{"formula": "Pb2Cd4HfO8", "sg": "I4/mmm", "xc": "r2SCAN", "enthalpy of formation [eV/atom]": -1.58}
{"formula": "tetragonal Ga2GeS", "sg": "I-42d", "xc": "r2SCAN+rVV10", "volume per atom [Å³ per atom]": 21.8}
{"formula": "TiP2Se6", "sg": "R3", "xc": "r2SCANh", "volume per atom [Å³ per atom]": 27.3}
{"formula": "CaZn2F6", "sg": "P-31m", "xc": "r2SCAN", "net magnetization [μ_B/atom]": 0.00}
{"formula": "triclinic AlHfO2(BO3)", "sg": "P-1", "xc": "r2SCAN", "volume per atom [Å³ per atom]": 9.7}
{"formula": "tetragonal Mo2CrB2", "sg": "P4/mbm", "xc": "r2SCAN", "volume per atom [Å³ per atom]": 10.6}
{"formula": "bunsenite (NiO)", "case": "(100) face", "xc": "r2SCAN+U", "surface energy [J/m²]": 1.14}
{"formula": "orthorhombic CsFeSiO4", "sg": "Pmc21", "xc": "r2SCAN", "largest atomic magnetic moment [Bohr magnetons]": 3.49, "J_s [T]": 0.00, "E(lowest non-FM order) − E(FM) [meV per magnetic atom]": -397.8}
{"formula": "tetragonal MoSiO5", "sg": "P4/n", "xc": "r2SCAN", "enthalpy of formation [eV/atom]": -2.44}
{"formula": "AgHgSiF7", "sg": "I212121", "case": "(001) surface", "xc": "r2SCAN", "surface energy [J/m²]": 0.10}
{"formula": "monoclinic TiRuO4", "sg": "P2/c", "xc": "r2SCAN", "largest atomic magnetic moment [Bohr magnetons]": 1.12, "J_s [T]": 0.00, "E(lowest non-FM order) − E(FM) [meV per magnetic atom]": -35.6}
{"formula": "TaPtCu", "sg": "Ama2", "case": "(100) surface", "xc": "r2SCAN", "workfunction [eV]": 4.86}
{"formula": "Be15Al4O21", "sg": "P31m", "case": "(11-21) surface", "xc": "r2SCAN", "remark": "may be polar", "surface energy [J/m²]": 1.78}
{"formula": "tetragonal Pt2ThO4(101)", "sg": "I41/a", "xc": "r2SCAN", "remark": "may be polar", "surface energy [J/m²]": 1.31}
{"formula": "triclinic BaCo4N2", "sg": "P-1", "xc": "r2SCAN", "volume per atom [Å³ per atom]": 14.2}
{"formula": "orthorhombic CaAl2HfO6", "sg": "Pbcn", "xc": "r2SCAN", "theoretical density [g/cm3]": 4.92, "energy above the lowest-energy combination of other phases [meV atom⁻¹]": 39, "E_coh [eV/atom]": 6.72}
{"formula": "rhombohedral Fe2GaIrO6", "sg": "R3", "xc": "r2SCAN+U", "theoretical band-gap energy [eV]": 1.30}
{"formula": "monoclinic Na2HgSiO4", "sg": "Pc", "xc": "derived from G0W0 from HSE06", "one-shot GW bandgap correction ΔE_g on top of HSE06 [eV]": 1.44}
{"formula": "monoclinic Nb2FeCo", "sg": "P2/c", "xc": "r2SCAN", "theoretical band-gap energy [eV]": 0.00}
{"formula": "tetragonal Be3In2O4", "sg": "P42/nnm", "xc": "r2SCAN", "net magnetization [μ_B/atom]": 0.00}
{"formula": "Ca2RuO5", "sg": "C2", "xc": "r2SCAN", "theoretical density [g/cm3]": 4.52, "energy above the lowest-energy combination of other phases [meV atom⁻¹]": 47, "E_coh [eV/atom]": 5.25}
{"formula": "MnAs", "sg": "R-3m", "xc": "r2SCAN", "largest atomic magnetic moment [Bohr magnetons]": 3.94, "J_s [T]": 1.27, "abs(P(E_F)) [%]": 22, "E(lowest non-FM order) − E(FM) [meV per magnetic atom]": 47, "measured": "MnAs (P63/mmc): ordered moment 3.3 μB (for Mn, 4 K, neutron diffraction), saturation magnetisation 1.1 T (0 K, approximate)"}
{"formula": "monoclinic Nb3As4", "sg": "Cm", "xc": "r2SCAN+rVV10", "theoretical density [g/cm3]": 7.77, "energy above the lowest-energy combination of other phases [meV atom⁻¹]": 22, "E_coh [eV/atom]": 5.37, "DOS at E_F [per eV per atom]": 0.20}
{"formula": "monoclinic CoRuO2(BO3)", "sg": "P21/c", "xc": "r2SCAN+U", "volume per atom [Å³ per atom]": 10.5}
{"formula": "tetragonal Co8Ga", "sg": "I4/mmm", "xc": "r2SCAN", "net magnetization [μ_B/atom]": 1.55}
{"formula": "monoclinic CuGaO3", "sg": "P21/m", "xc": "r2SCAN", "theoretical band-gap energy [eV]": 0.67}
{"formula": "Y3FeC4", "sg": "Immm", "xc": "r2SCAN", "largest atomic magnetic moment [Bohr magnetons]": 2.68, "J_s [T]": 0.00, "abs(P(E_F)) [%]": 0.00, "E(lowest non-FM order) − E(FM) [meV per magnetic atom]": -143}
{"formula": "tetragonal IrB", "sg": "I41md", "xc": "r2SCAN", "B_0 [GPa]": 338}
{"formula": "tetragonal Ti2Zn5Sn", "sg": "P4/mmm", "xc": "r2SCAN", "volume per atom [Å³ per atom]": 15.5}
{"formula": "monoclinic RuSbTe4", "sg": "P21/c", "xc": "r2SCAN+rVV10", "theoretical density [g/cm3]": 7.41, "energy above the lowest-energy combination of other phases [meV atom⁻¹]": 178, "E_coh [eV/atom]": 3.33, "DOS at E_F [per eV per atom]": 0.74}
{"formula": "orthorhombic Zn2Ti3O8", "sg": "Cmce", "xc": "r2SCAN", "electronic dielectric permittivity ε_el (r2SCAN meta-GGA)": 4.95}
{"formula": "tetragonal TiNb2Fe4Sn", "sg": "P4/mmm", "xc": "r2SCAN", "largest atomic magnetic moment [Bohr magnetons]": 2.34, "J_s [T]": 0.00, "abs(P(E_F)) [%]": 0.00}